{"formula": "SnHf₃O₈", "sg": "Pmm2, orthorhombic", "case": "uniaxial [100] strain of -1%", "xc": "GGA-PBE", "volume [Å^3/atom]": 11.4}
{"formula": "BP", "sg": "P6₃/mmc, hexagonal", "xc": "DFT-LDA", "volume [Å^3/atom]": 15.5, "experiment": "BP (F-43m): volume 11.77 Å³/atom (diffraction)"}
{"formula": "cubic Cs₃Sb", "case": "P = 1.5 GPa", "xc": "GGA-PBEsol", "volume [Å^3/atom]": 41.9}
{"formula": "antiferrodistortive TiSrO₃", "xc": "rigid-ion Morse (force field)", "remark": "doubtful", "volume [Å^3/atom]": 12.1, "experiment": "volume 11.84 Å³/atom (diffraction)"}
{"formula": "TeMoO₆", "sg": "Amm2, orthorhombic", "case": "P = 6 GPa", "xc": "PET-OMat-S (machine-learned potential)", "volume [Å^3/atom]": 13.6}
{"formula": "Nb₄SiCN₂", "sg": "C2/m, monoclinic", "case": "under biaxial strain of +3% in the (001) plane", "xc": "DFT-LDA", "volume [Å^3/atom]": 13.5}
{"formula": "BiI₃", "sg": "P3̄, trigonal", "case": "under biaxial strain of +1.2% in the (0001) plane", "xc": "PET-OMAD-S+D3(BJ) (machine-learned potential)", "volume [Å^3/atom]": 41.2, "experiment": "unstrained BiI3 (P-3): volume 41.94 Å³/atom (diffraction)"}
{"formula": "MoWS₂Se₂", "sg": "Pm, monoclinic", "case": "under biaxial strain of -1.5% in the (001) plane", "xc": "GFN1-xTB (tight binding)", "remark": "doubtful: it relaxed to a cell whose proportions differ from the given one's by over 8%", "volume [Å^3/atom]": 17.6}
{"formula": "Mg2TiSiO6", "sg": "R3", "case": "-1.6% biaxial strain in the (10-10) plane", "xc": "r2SCAN meta-GGA", "volume [Å^3/atom]": 9.2}
{"formula": "Bi3AlO6", "sg": "R3", "xc": "GGA-PBEsol", "volume [Å^3/atom]": 14.0}
{"formula": "PbF₄", "sg": "I4/mmm, tetragonal", "xc": "PBE+D3(BJ)", "volume [Å^3/atom]": 15.4, "experiment": "volume 14.48 Å³/atom (diffraction)"}
{"formula": "Cu₂P₂Se₇", "sg": "C2/m, monoclinic", "xc": "GGA-PBEsol", "volume [Å^3/atom]": 22.8}
{"formula": "GaAlAs2", "sg": "P3m1", "xc": "PET-OMat-S (machine-learned potential)", "volume [Å^3/atom]": 23.7}
{"formula": "In₂SiF₆", "sg": "Fm3̄m, cubic", "xc": "SCAN", "volume [Å^3/atom]": 16.8}
{"formula": "CaCr2B2O7", "sg": "R-3c", "xc": "PBE+U", "volume [Å^3/atom]": 14.9}
{"formula": "GaB₅P₆", "sg": "Cm, monoclinic", "case": "under biaxial strain of -0.75% in the (001) plane", "xc": "MACE-MPA-0 (machine-learned potential)", "volume [Å^3/atom]": 12.7}
{"formula": "IrRu₃", "sg": "Imm2, orthorhombic", "case": "under biaxial strain of +0.8% in the (100) plane", "xc": "GGA-PBEsol", "volume [Å^3/atom]": 13.6}
{"formula": "rock-salt TiN", "xc": "MEAM (force field)", "volume [Å^3/atom]": 9.6, "experiment": "volume 9.49 Å³/atom (diffraction)"}
{"formula": "MoWTe₄", "sg": "P6̄m2, hexagonal", "case": "under biaxial strain of +2% in the (0001) plane", "xc": "optB88-vdW", "volume [Å^3/atom]": 27.7}
{"formula": "Pb2HfTiO6", "sg": "P4/mmm", "case": "at 4.5 GPa", "xc": "SevenNet-0 (machine-learned potential)", "volume [Å^3/atom]": 13.2}
{"formula": "Ag2ZrWO6", "sg": "R-3", "xc": "PET-MAD-S 1.6 (machine-learned potential)", "volume [Å^3/atom]": 12.3}
{"formula": "YLa", "sg": "P6̄m2, hexagonal", "case": "P = 4 GPa", "xc": "GGA-PBE", "volume [Å^3/atom]": 32.3}
{"formula": "Ni₃CoSi₈", "sg": "Pm3̄m, cubic", "case": "under biaxial strain of -0.5% in the (111) plane", "xc": "GFN1-xTB (tight binding)", "volume [Å^3/atom]": 14.5}
{"formula": "parkerite-type Bi₂Pd₃Se₂", "case": "under biaxial strain of +2% in the (100) plane", "xc": "PET-OMat-S (machine-learned potential)", "volume [Å^3/atom]": 22.9}